- Mg2CuAl [P63/mmc]: EAM (force field) mean atomic volume 19.2 A^3/atom
- orthorhombic RePt3O6 [Cmmm]: r²SCAN mean atomic volume 11.4 A^3/atom
- orthorhombic TaMoAuAl5 [Pmm2], (100) in-plane biaxial strain of +0.5%: HSE06 mean atomic volume 15.6 A^3/atom
- wurtzite-stannite Cu2HgGeS4, at a pressure of 4 GPa: r²SCAN mean atomic volume 19.0 A^3/atom; vs lab value: Cu2HgGeS4 (I-42m) at ambient pressure: volume = 19.84 Å³/atom (diffraction)
- triclinic C12H16NiO2S8 [P-1]: rVV10 mean atomic volume 12.1 A^3/atom; vs lab value: volume = 12.35 Å³/atom (150 K, diffraction)
- trigonal Nb4Ta3Mo2 [P-3m1], at a pressure of 8 GPa: r²SCAN+SOC mean atomic volume 16.8 A^3/atom
- Ti2Ir2CoCuAl2 [P-4m2], spins parallel: r²SCAN mean atomic volume 13.7 A^3/atom
- cubic Ga2O3 [Ia-3]: PBEsol mean atomic volume 10.0 A^3/atom; vs lab value: Ga2O3 (C2/m): volume = 10.44 Å³/atom (273 K, diffraction)
- tetragonal MnCo2InN [P4/mmm], +0.8% uniaxial strain parallel to [001]: MACE-MPA-0 (machine-learned potential) mean atomic volume 11.8 A^3/atom
- tetragonal RbMgAuTe2 [I-4m2]: PET-MAD-S 1.6 (machine-learned potential) mean atomic volume 31.1 A^3/atom
- rhombohedral Hf2TaCo9 [R-3m], (0001) in-plane biaxial strain of +2.25%: r²SCAN mean atomic volume 12.6 A^3/atom
- tetragonal Y2Ni3MnGe4 [P-4m2], (001) in-plane biaxial strain of -1.6%: PBEsol mean atomic volume 15.5 A^3/atom
- tetragonal CO2 [P42/mnm], at a pressure of 1 GPa: PBEsol+D3(BJ) mean atomic volume 12.7 A^3/atom; vs lab value: CO2 (Pa-3) at ambient pressure: volume = 14.82 Å³/atom (150 K, diffraction)
- HfZrIr2Co2Cd2 [P-4m2]: PBEsol mean atomic volume 15.6 A^3/atom
- tetragonal TiW7 [P4/mmm]: PET-OMAD-S (machine-learned potential) mean atomic volume 15.6 A^3/atom
- ideal β-cristobalite SiO2: r²SCAN mean atomic volume 16.9 A^3/atom; vs lab value: volume = 15.04 Å³/atom (diffraction)
- tetragonal CSe2 [P42/mnm]: r²SCAN+D3(BJ) mean atomic volume 30.7 A^3/atom
- orthorhombic AgSbSe [Pnma], -0.8% uniaxial strain parallel to [001]: PBEsol mean atomic volume 28.5 A^3/atom
- SrV10O15 [Cmce]: GAM (remark: doubtful: the cell isn't fully relaxed) mean atomic volume 10.9 A^3/atom; vs lab value: volume = 10.29 Å³/atom (diffraction)
- monoclinic LuScTl2Se4 [P2/m]: r²SCAN mean atomic volume 27.2 A^3/atom
- Ga3Al5PAs7 [R3m], at 4.5 GPa: r²SCAN mean atomic volume 21.4 A^3/atom
- cubic Ba2MgSeO6 [Fm-3m], (001) in-plane biaxial strain of +2.4%: LDA mean atomic volume 12.5 A^3/atom
- tetragonal Nb3Al [P4/mmm]: r²SCAN mean atomic volume 17.4 A^3/atom
- rhombohedral CdHg2ZnTe4 [R3m]: PBEsol mean atomic volume 32.8 A^3/atom
- orthorhombic W2Mo3Ni [Pmmm]: r²SCAN+rVV10 mean atomic volume 15.1 A^3/atom
- orthorhombic Cs2Na2HfTe4 [C222]: HSE06 mean atomic volume 45.2 A^3/atom
- tetragonal YCuSi [P4/nmm], at a pressure of 1.5 GPa: r²SCAN mean atomic volume 18.1 A^3/atom; vs lab value: YCuSi (P63/mmc) at ambient pressure: volume = 18.49 Å³/atom (diffraction)
- La2PdNiPb2 [P-6m2]: AM05 mean atomic volume 24.0 A^3/atom
- trigonal Cd5ZnS2Te4 [P3m1]: Stillinger-Weber (force field) mean atomic volume 29.8 A^3/atom
- tetragonal Zr2Pd2InBi [I-42d]: PET-OMAD-S (machine-learned potential) mean atomic volume 21.5 A^3/atom
- tetragonal Ag5Li3 [P4/mmm], at a pressure of 12 GPa: PBEsol mean atomic volume 14.1 A^3/atom
- cubic NbO [Pm-3m], -0.75% uniaxial strain parallel to [111]: r²SCAN mean atomic volume 12.5 A^3/atom; vs lab value: unstrained NbO (Pm-3m): volume = 12.44 Å³/atom (diffraction)